Simulation summary

Calculations on Nb2CrMn (Fm-3m) with r²SCAN yield a frequency of the lowest Γ-point optical mode (negative values denote imaginary frequencies) of 236.6 cm^-1. Calculations on Cu2Si (Immm) with vdW-DF-cx yield a theoretical band gap Eg of 0.0 eV. Calculations on K2Mg2SbBi (No. 99) with PET-OMat-S (machine-learned potential) yield a Voigt–Reuss–Hill shear modulus of 12.80 GPa, a polycrystalline Young's modulus (Hill) of 31.68 GPa, a C11 of 46.71 GPa, a C12 of 6.68 GPa, a C13 of 11.48 GPa and a C33 of 30.14 GPa. Calculations on LaYBi2 (No. 166) (+1% biaxial strain in (10-10), no Poisson relaxation) with r2SCAN+SOC yield a DOS near EF (about ±0.2 eV) of 0.150 states/eV per atom, a mean Fermi velocity ⟨vF⟩ of 5.949 10⁵ m/s, an E_strain of 2.656 meV/atom and an average in-plane stress (tensile positive) of 1.225 GPa. Calculations on RbMoTeO6 (No. 149) (uniaxial strain ε = -0.5% along [0001]) with r²SCAN yield a volume per atom of 17 Å^3/atom. Calculations on Ta2NbAsP2 (No. 9) with GAM yield a Voigt–Reuss–Hill shear modulus of 120.2 GPa, a polycrystalline Young's modulus (Hill) of 300.5 GPa, a frequency of the highest optical mode at Γ in the computed cell of 427.7 cm^-1, a ΔE_mix vs. Fdd2 Nb3AsP2 and Fdd2 Ta3AsP2 of -0.297 meV/atom, a Poisson's ratio from the Hill-averaged bulk and shear moduli of 0.249 and a longitudinal acoustic velocity (polycrystalline average) of 5.828 km s⁻¹. Calculations on LiC2Se2 (C2/m) with HSE06 (remark: doubtful: two programs disagree under PBEsol) yield a β (conventional cell) of 101.9 °. Calculations on SrGaH5 (No. 216) with PBEsol yield a frequency of the lowest Γ-point optical mode (negative values denote imaginary frequencies) of 107.9 cm^-1. With SevenNet-0 (machine-learned potential), we obtain for Al2HfO5 (No. 15) (remark: without LO-TO splitting) a highest-frequency Γ mode without LO–TO splitting of 763 cm^-1. Calculations on SnSb2Te4 (No. 166) ((0001) biaxial strain, ε = -1.2%) with rVV10 yield a volume per atom of 34 Å^3/atom. Measurements on unstrained SnSb2Te4 (R-3m) find a volume of 31.94 Å³/atom (diffraction). Calculations on BaPdSnSi2 (No. 107) (under +3% shear between [001] and [110]) with WC+SOC yield a DOS near EF (about ±0.2 eV) of 0.361 states/eV per atom. With HSE06+BSE, we obtain for KCuCl2 (R-3m) (+2% biaxial strain in the (0001) plane, other dimensions held) a binding energy of the lowest Q = 0 exciton of 2.688 eV and a spectral position of the lowest-energy bright exciton of 3.703 eV. Calculations on Na4GaI2Cl3 (No. 8) with PBEsol yield a compression modulus of 21 GPa. Calculations on K2Li4PSb (Pmm2) with PBEsol yield a volume per atom of 24 Å^3/atom. With SevenNet-0 (machine-learned potential), we obtain for InBiO2 (P63/mmc) (remark: without LO-TO splitting) a highest-frequency Γ mode without LO–TO splitting of 515 cm^-1. Calculations on CaPdZn (No. 74) with PET-OMat-S (machine-learned potential) (remark: without LO-TO splitting) yield a highest-frequency Γ mode without LO–TO splitting of 203 cm^-1.